Computed values

In experiments on LiP5 (Pna21), the volume is 18.74 Å³/atom (diffraction). LiP5 (Pna2_1, #33) was studied in HSE06+D3, where its V/N equals 17.6 Å^3/atom.